Formula, Space group, Case, Theory, Remark, Result, expt.
cubic PbZrO3, Pm-3m, started as Pm-3m, DFT (PBE), -, polycrystalline shear wave velocity 3.146 km/s; Debye temperature from elastic constants 426.6 K, -
Cu2BaO2, "I4_1/amd, tetragonal", (100) in-plane biaxial strain of -1.5%, DFT (PBE), -, theoretical smallest valence-to-conduction band gap at the same k-point 1.287 eV, -
In2O3, "C2/m, monoclinic", -, MACE-MPA-0 (machine-learned potential), -, volume per atom 13.7 Å³ per atom, In2O3 (R-3c): volume = 12.61 Å³/atom (diffraction)
Pt3NiSi4, Pmc21, +0.75% biaxial strain in the (001) plane, r²SCAN+rVV10, -, theoretical bandgap 0.00 eV, -
ZrHfGe2O8, "C222, orthorhombic", cell parameters taken from HfZrMo2O8, SCAN, -, theoretical bandgap 2.66 eV, -
hcp Ni, -, "-2.4% biaxial strain in (11-20), no Poisson relaxation", ADP (force field), -, elastic strain energy 14.48 meV per atom; mean in-plane stress σ_∥ (positive = tensile) -9.225 GPa, -
NbTaSe5, "Pm, monoclinic", -, RPBE, doubtful: it includes the strain energy of another functional's geometry, formation energy from the elements -0.34 eV/atom, -
Sn2Ge2Se3Te3, Cm, -, DFT-LDA, -, theoretical bandgap 0.00 eV, -
AlYO3, "R-3c, rhombohedral", -, AM05, doubtful: it includes the strain energy of another functional's geometry, formation energy from the elements -3.39 eV/atom, "AlYO3 (perovskite, Pnma): formation enthalpy = -1813.4 kJ/mol, or -3.7589 eV/atom (298 K)"
wurtzite AlN, -, -, PBE+D3(BJ), -, harmonic mean of the directional hole effective masses 0.619 mₑ, -
NbS2, -, freestanding sheet, DFT (PBE), -, min. optical phonon freq. at Γ (imag. as negative) 203.9 cm⁻¹, -
Sn2N2ClBr, -, freestanding sheet, HSE06 hybrid DFT, doubtful, ionization potential (IP) 7.87 eV, -
In8CuAg3, "C222, orthorhombic", [100] axis strained uniaxially by -0.8%, r2SCAN meta-GGA, doubtful, elastic strain energy 0.344 meV per atom, -
AlTlPAs, "R3m, rhombohedral", -, DFT (PBE), -, formation energy from the elements -0.14 eV/atom, -
ordered Ta0.5Nb0.5N, "P-6, hexagonal", -, PET-OMAD-S (machine-learned potential), -, polycrystalline shear modulus in the Voigt-Reuss-Hill approximation 161.5 GPa; E_Hill 407.6 GPa; single-crystal elastic constant C11 458.7 GPa; single-crystal elastic constant C12 210.2 GPa; single-crystal elastic constant C13 156.8 GPa; single-crystal elastic constant C33 612.9 GPa, -
In2Zn2O5, "P6_3/mmc, hexagonal", "+3% biaxial strain in (0001), no Poisson relaxation", DFT (PBEsol), -, elastic strain energy 23.99 meV per atom; mean in-plane stress σ_∥ (positive = tensile) 9.517 GPa, -